Computed values

We ran optB88-vdW on monoclinic LaAu3SiAl [P2/m] (-4.5% axial strain along [100] at fixed cross-section) and found that its average DOS within approximately ±0.2 eV of the Fermi level is 0.367 states/eV per atom, its total energy per atom referenced to zero strain is 22.93 meV atom⁻¹ and its uniaxial tensile stress (negative in compression) is -8.887 GPa. We ran PBEsol on monoclinic InCu2ScO4 [C2/m] (+3% axial strain along [001] at fixed cross-section) and found that its wavenumber of the lowest-lying optical phonon at the Brillouin zone centre (negative if imaginary) is 68.13 cm⁻¹. We ran MACE-MPA-0 (machine-learned potential) on orthorhombic Zn2PbSe3 [Immm] and found that its wavenumber of the lowest-lying optical phonon at the Brillouin zone centre (negative if imaginary) is -113.9 cm⁻¹. When SiS2-type BeBr2 (+1.5% [001] uniaxial strain) is calculated with PBE+D3(BJ), the longest Br bond length in the first coordination shell is 2.193 Å and the mean transverse strain ε_trans is -0.296 %. When Nb2AlC MAX phase [P63/mmc] is calculated with PBE, the E_f is -0.6 eV/atom. When rhombohedral HgMnTe2 [R3m] is calculated with PBEsol (remark: not the ground state), the V/N is 32 Å³ per atom. When trigonal ZrSSe [P3m1] is calculated with optB88-vdW, the V/N is 24 Å³ per atom. We ran PBE on tetragonal HgLa4ZnSe8 [I-4] ((001) biaxial strain, ε = +2%) and found that its V/N is 33 Å³ per atom. We ran r2SCAN on HgTe [F-43m] and found that its polycrystalline longitudinal sound velocity is 2.758 km/s, its aggregate shear-wave velocity V_S is 1.340 km/s and its Debye temperature from elastic wave velocities is 136.4 K. In experiments on it, the longitudinal speed of sound is 2.76 km/s (298 K) and the Debye temperature is 141 K (from elastic constants, from ultrasonic elastic constants). When Sr2TiRuO6 [P4/mmm] is calculated with PBEsol, the average DOS within approximately ±0.2 eV of the Fermi level is 0.360 states/eV per atom. When hexagonal CdSe [P6_3/mmc] is calculated with PBEsol, the elastic tensor component C44 is 7.05 GPa. When monoclinic Ni2Sr3Ge4O14 [C2] is calculated with PBE+U, the maximum local spin moment is 1.830 μB. When tetragonal SnSiO4 [I-4] (lattice parameters set to GeSiO4 values) is calculated with PBE, the conduction-band effective mass is 0.83 m_e. We ran r2SCAN on rhombohedral GaCuOSe [R3m] (3 GPa) and found that its theoretical electronic band gap is 0.0 eV. We ran PBE+D3(BJ) on CuPt-ordered Ga2PAs [R3m] and found that its theoretical E_g (direct) is 0.874 eV. Experimentally, GaP0.5As0.5 (alloy, F-43m) has a smallest direct gap of 2.04 eV (polycrystal, 1e+17 carriers per cm³, 300 K, electroreflectance). When rhombohedral Mg5SSe4 [R3m] is calculated with AM05 (remark: doubtful: it includes the strain energy of another functional's geometry), the E_f is -1.2 eV/atom. When a freestanding sheet of SnSrF2I2 is calculated with r2SCAN (remark: doubtful), the ionisation energy is 6.5 eV. When hexagonal GaN [P6_3/mmc] is calculated with LDA, the B_0 is 237 GPa. Experiment gives GaN (hexagonal, P63mc) a bulk modulus of 188 GPa. We ran r2SCAN on tetragonal WO3 [P-42_1m] (+1.5% [110] uniaxial strain) and found that its theoretical electronic band gap is 1.8 eV. When unstrained WO3 (P21/c) is measured, the band gap is 2.7 eV (indirect). We ran vdW-DF-cx on trigonal ScGaCu2O4 [P-3m1] and found that its E_f is -2.0 eV/atom. When monoclinic AlGa2InO6 [Cm] is calculated with PW91, the conduction-band effective mass is 0.23 m_e. We ran PBEsol on tetragonal HgCd4S5 [I-4] and found that its V/N is 25 Å³ per atom. We ran HSE06@PBE on tetragonal Hf2CaBaO6 [I-42m] (4.5 GPa) and found that its theoretical E_g (direct) is 6.016 eV. When monoclinic GaAl2InPAs3 [Pm] ((001)-plane biaxial strain: +1.5%, cell clamped out of plane) is calculated with MS2 (remark: doubtful), the m_h* (harmonic average over directions) is 0.215 m_e. We ran PBEsol on tetragonal PtCoFe6 [P4/mmm] ((100) biaxial strain, ε = +1.6%) and found that its average DOS within approximately ±0.2 eV of the Fermi level is 0.643 states/eV per atom, its spin polarisation of the electronic states near the Fermi level is -41.87 %, its maximum local spin moment is 2.720 μB, its total energy per atom referenced to zero strain is 6.812 meV atom⁻¹ and its average in-plane stress (σ_xx + σ_yy)/2 (tensile > 0) is 5.739 GPa. We ran PBE+D3(BJ) on monoclinic AlB7N8 [Cm] (1 GPa) and found that its theoretical E_g (direct) is 1.981 eV. When tetragonal Ru2MoTi [P4/mmm] is calculated with PBEsol (remark: without LO-TO splitting), the highest phonon wavenumber at q = 0 (without LO–TO splitting) is 283 cm⁻¹. When cubic TiZrO4 [F-43m] is calculated with MACE-MPA-0 (machine-learned potential), the E_f is -3.2 eV/atom. Measurements on TiZrO4 (orthorhombic alpha-PbO2 type, disordered, Pbcn) find a formation enthalpy of -2015 kJ/mol (powder, 298 K, oxide-melt solution calorimetry with tabulated oxide enthalpies). We ran GFN1-xTB (tight binding) on rhombohedral Bi2Se3 [R-3m] (3 GPa) and found that its wavenumber of the lowest-lying optical phonon at the Brillouin zone centre (negative if imaginary) is 49.22 cm⁻¹. When tetragonal ZrHfO4 [P-4m2] (+3% [110] uniaxial strain) is calculated with PET-OMat-S+D3(BJ) (machine-learned potential), the total energy per atom referenced to zero strain is 12.93 meV atom⁻¹ and the uniaxial tensile stress (negative in compression) is 12.28 GPa. When orthorhombic RuCoGeSi [Pmn2_1] is calculated with PBE, the average DOS within approximately ±0.2 eV of the Fermi level is 0.577 states/eV per atom, the spin polarisation of the electronic states near the Fermi level is -42.23 % and the maximum local spin moment is 0.749 μB. We ran PBE on orthorhombic AlNi [Cmcm] and found that its average DOS within approximately ±0.2 eV of the Fermi level is 0.420 states/eV per atom and its mean Fermi speed is 6.136 10⁵ m/s.